| formula | space group | case | functional | remark | result | lab value |
|---|---|---|---|---|---|---|
| wurtzite indium monoantimonide | P6_3mc | - | PET-OMat-S+D3(BJ) (machine-learned potential) | - | VRH shear modulus G 16.69 GPa; isotropic Young's modulus in the Voigt–Reuss–Hill (VRH) scheme 43.62 GPa; C11 61.39 GPa; C12 31.42 GPa; C13 18.25 GPa; C33 80.81 GPa | InSb (F-43m): shear modulus = 22.1 GPa (isotropic average of measured elastic constants); InSb (zincblende, F-43m): Young's modulus = 61.9 GPa (isotropic polycrystal average) |
| dinickel boride | I4/mcm | shear strain of +6.75% between the [001] and [100] directions | PET-OMAD-S (machine-learned potential) | - | energy relative to the unstrained structure 10.99 meV/atom; shear stress σs 6.192 GPa | - |
| silver bismuth ditelluride | R3m | - | PBEsol | - | theoretical minimum direct band gap 0.691 eV | AgBiTe2 (rocksalt (B1), Fm-3m): band gap = 0.3 eV |
| Zr2CrHf2Mn | Cmcm | - | HISS | doubtful: it relaxed to a cell whose proportions differ from the given one's by over 8% | cell volume per atom 19.1 Å^3/atom | - |
| TaNb3Pt2Si4 | Cm | on the lattice of TaNb3Ni2Si4 | r²SCAN | - | mean NN distance 2.392 angstrom; average of the 4 shortest interatomic distances from the Pt site 2.298 angstrom | - |
| LaCe2Sn3Bi6 | C2/m | under uniaxial strain of +2% in the [010] direction | HISS | - | theoretical band gap 0.00 eV | - |
| PbZn3Se3Te | Imm2 | - | HSE06 | - | theoretical band gap 1.12 eV | - |
| Rh3In4 | R-3m | - | PBEsol | - | R(589 nm) 53.74 %; refractive index at 589 nm 2.083; extinction coefficient k at 589 nm 2.917; refractive index at 193 nm 1.736; extinction coefficient k at 193 nm 2.210 | - |
| BeMnS2 | I-42d | - | r²SCAN | - | net magnetization 0.00 μ_B/atom | - |
| copper zinc silicon selenide | Pmn2_1 | pressure: 0.5 GPa | HSE12 | - | theoretical band gap 2.11 eV | Cu2ZnSiSe4 (Pmn21): band gap = 2.35 eV (roughly, a direct gap, at room temperature, by electrolyte electroreflectance, on a single crystal) |
| Ti2PdNi3Al2 | P3m1 | under uniaxial strain of -1% in the [1-100] direction | PBEsol | - | electronic DOS in a window of about ±0.2 eV centered on the Fermi energy 0.705 states/eV per atom; energy relative to the unstrained structure 0.923 meV/atom; σ (uniaxial, tension positive) -2.028 GPa | - |
| Ga4AsTe3 | Cmmm | - | PET-OMAD-S (machine-learned potential) | - | VRH shear modulus G 27.13 GPa; isotropic Young's modulus in the Voigt–Reuss–Hill (VRH) scheme 70.69 GPa; ν_VRH 0.303; speed of sound (longitudinal, polycrystalline) 3.786 km/s; speed of sound (shear waves, polycrystal) 2.015 km/s; Debye temperature from elastic wave velocities 236.1 K | - |
| CaHf2Pt3 | P4/mmm | - | r²SCAN | - | electronic DOS in a window of about ±0.2 eV centered on the Fermi energy 0.542 states/eV per atom | - |
| LiMg2La | Fm-3m | - | r²SCAN | - | cell volume per atom 26.6 Å^3/atom | - |
| Ta5Nb2 | I4/mmm | -4.5% (001) biaxial strain, out-of-plane dimension fixed | PBEsol | - | electronic DOS in a window of about ±0.2 eV centered on the Fermi energy 1.231 states/eV per atom; energy relative to the unstrained structure 112.5 meV/atom; mean in-plane stress (negative in compression) -24.66 GPa | - |
| Zn2Sn2BiAsSb2 | P1 | under uniaxial strain of +2.4% in the [001] direction | PBEsol | - | electronic DOS in a window of about ±0.2 eV centered on the Fermi energy 0.052 states/eV per atom; energy relative to the unstrained structure 3.259 meV/atom; σ (uniaxial, tension positive) 1.474 GPa | - |